Computed values

[GGA-PBE] Na₂CaOF₂ (No. 123), under uniaxial strain of -0.5% in the [001] direction: ⟨ε_⊥⟩ = 0.136 %
[r²SCAN] SrCaH₄ (No. 31): electron effective mass = 0.91 m0
[GGA-PBE] Lu₂AlAs₃ (No. 187): ΔE_f = -0.88 eV per atom
[PET-MAD-S 1.6 (machine-learned potential)] Ba₃Zr₃Sn₂C₂ (No. 115): lowest zone-center optical phonon frequency (negative if imaginary) = -351.3 cm-1
[PET-OMat-S (machine-learned potential)] Pb2Cd3S4Se (Imm2): V/N = 30.6 A^3/atom
[r²SCAN] ScAlGa2O6 (Cm): mean bond length between the Sc site and its 4 nearest neighbours = 2.005 Å
[GGA-PBEsol] Hf₃S₂Se₂Te₂ (No. 12) (remark: doubtful): electronic DOS in a window of about ±0.2 eV centered on the Fermi energy = 0.115 states/eV per atom
[PBE+D3] fluorite cadmium fluoride (No. 225): calculated direct gap E_g,dir = 3.462 eV; vs expt.: smallest direct gap = 8.7 eV
[GGA-PBEsol] δ-titanium hydride (remark: without LO-TO splitting): highest phonon wavenumber at q = 0 (without LO–TO splitting) = 1313 cm-1
[LDA] Hg2AsBr (R3m): V/N = 30.2 A^3/atom
[MACE-MPA-0 (machine-learned potential)] RbLi₄La (No. 191) (remark: doubtful: it relaxed to a cell whose proportions differ from the given one's by over 8%): lowest zone-center optical phonon frequency (negative if imaginary) = 22.53 cm-1
[GFN1-xTB (tight binding)] Ga4P3As (Amm2): lowest zone-center optical phonon frequency (negative if imaginary) = 61.03 cm-1
[GGA-PBE] Sn₂Si₃ (No. 8): electronic DOS in a window of about ±0.2 eV centered on the Fermi energy = 0.049 states/eV per atom
[LDA] NbMoS₄ (No. 187), uniaxial ε_[11̄00] = +1%, ε_⊥ = 0: electronic DOS in a window of about ±0.2 eV centered on the Fermi energy = 0.429 states/eV per atom
[PBE+D3(BJ)] BiSbSeTe₂ (No. 11), uniaxial ε_[100] = +2.4%, ε_⊥ = 0: average nearest-neighbor distance = 3.005 Å, smallest first-neighbour distance of tellurium = 2.968 Å, longest Te–X distance (X = first-shell neighbor) = 3.113 Å
[GGA-PBEsol] WMoN₂ (No. 194), (0001) biaxial strain, ε_∥ = +1.6%, ε_⊥ = 0: calculated electronic band gap = 0.00 eV
[PET-OMAD-S (machine-learned potential)] Ta₃MoVC₅ (No. 160): C44 = 200.7 GPa
[HSE] Ge₂SbBiO₅ (No. 156): calculated electronic band gap = 0.00 eV
[GGA-PBE] Ag₂As₂S₃Te₃ (No. 8): lattice constant a = 10.92 Å, unit cell dimension b = 8.268 Å, c-axis lattice parameter = 8.480 Å, crystal density = 4.569 g/cm3, average nearest-neighbor distance = 2.478 Å, cell angle beta (conventional cell) = 126.7 deg
[GGA-PBE] TaSbO₅ (No. 38): electron effective mass = 0.47 m0
[r²SCAN] Cr₂O₂Se (No. 109), at 4.5 gigapascals: V/N = 13.7 A^3/atom
[LDA (VWN)] KTiH₃ (No. 221) (remark: not the ground state; doubtful): electronic DOS in a window of about ±0.4 eV centered on the Fermi energy = 0.683 states/eV per atom
[vdW-DF-C09] Cu2Ga2S3Se (C2) (remark: without LO-TO splitting): highest phonon wavenumber at q = 0 (without LO–TO splitting) = 347 cm-1
[MACE-MPA-0 (machine-learned potential)] Pb4GeSeTe4 (R3m), -0.8% biaxial strain in the (0001) plane: energy relative to the unstrained structure = 0.693 meV per atom, average in-plane stress (tensile positive) = -0.423 GPa
[MACE-MPA-0 (machine-learned potential)] orthorhombic tridymite (silica) (No. 20), +0.75% (001) biaxial strain: energy relative to the unstrained structure = 0.359 meV per atom, average in-plane stress (tensile positive) = 0.470 GPa
[GGA-PBE] Li₂GaAlGe₂ (No. 160), shear strain of +1.8% between the [112̄0] and [0001] directions (remark: without LO-TO splitting): highest phonon wavenumber at q = 0 (without LO–TO splitting) = 360 cm-1
[PBE+D3(BJ)] WVS₄ (No. 187), -2% (0001) biaxial strain: lattice constant a = 3.084 Å, c-axis lattice parameter = 11.92 Å, crystal density = 6.141 g/cm3, average nearest-neighbor distance = 2.359 Å, smallest first-neighbour distance of vanadium = 2.325 Å, longest V–X distance (X = first-shell neighbor) = 2.325 Å
[vdW-DF-cx] LiCuBi (No. 216) (remark: without LO-TO splitting): highest phonon wavenumber at q = 0 (without LO–TO splitting) = 291 cm-1
[r²SCAN] Pt₂Ni₂GeSi₃ (No. 99), (001) biaxial strain, ε_∥ = +2%, ε_⊥ = 0: calculated electronic band gap = 0.00 eV
[rev-vdW-DF2] Sr₂HfTiO₆ (No. 25) (remark: doubtful): directionally averaged hole effective mass (harmonic mean) = 1.404 m0
[GGA-PBEsol] W₅Mo₂N₇ (No. 187), shear strain of +3% between the [0001] and [112̄0] directions: electronic DOS in a window of about ±0.4 eV centered on the Fermi energy = 0.522 states/eV per atom, energy relative to the unstrained structure = 3.289 meV per atom, shear component of the stress tensor = 3.257 GPa
[LDA] Cs₂TlNiF₆ (No. 225): V/N = 16.5 A^3/atom